With PBE0, we obtain for YbCl$_{2}$ (Pbca, No. 61) a formation enthalpy of -2.52 eV/atom. Experimentally, YbCl2 (Pbca) has a formation enthalpy of -800 kJ/mol (298 K).
Calculations on sillenite Bi$_{12}$GeO$_{20}$ with vdW-DF-cx yield a formation enthalpy of -1.35 eV/atom.
With SCAN, we obtain for orthorhombic Cr$_{7}$C$_{3}$ a formation enthalpy of 0.09 eV/atom. In the lab, it shows a formation enthalpy of -149.2 kJ/mol (298 K, adiabatic oxygen combustion calorimetry).
Calculations on FeB-type HfSi with r2SCAN yield a formation enthalpy of -0.86 eV/atom. In the lab, it shows a formation enthalpy of -34 kcal/mol (298 K, listed as formation energy).